cubic BaSnO3 (Pm-3m), +1.2% biaxial strain in the (110) plane by DFT (PBEsol) -> average volume per atom 14 A^3/atom; vs measured: unstrained BaSnO3 (Pm-3m): volume 13.87 Å³/atom (diffraction)
Ga<sub>6</sub>PAs<sub>3</sub>Sb<sub>2</sub> (Pmm2) by DFT-LDA -> average volume per atom 23 A^3/atom
LaLuAl2O6 (I-42m) by DFT (PBEsol) -> average volume per atom 10 A^3/atom
HfGeO<sub>4</sub> (hafnium germanate) (Cmmm) by DFT (PBEsol) -> average volume per atom 11 A^3/atom; vs measured: HfGeO4 (I41/a): volume 10.34 Å³/atom (diffraction)
TlTi<sub>5</sub>S<sub>8</sub> (C2/m), -2.4% biaxial strain in the (001) plane by r2SCAN meta-GGA -> average volume per atom 18 A^3/atom
ZrSiC<sub>2</sub> (P6<sub>3</sub>mc) by DFT (PBEsol) -> average volume per atom 13 A^3/atom
CaCeZr<sub>2</sub>O<sub>7</sub> (Imma), -1.5% biaxial strain in the (100) plane by MACE-MPA-0 (machine-learned potential) -> average volume per atom 14 A^3/atom
Cd<sub>3</sub>HgS<sub>3</sub>Se (P3m1) by BLYP -> average volume per atom 29 A^3/atom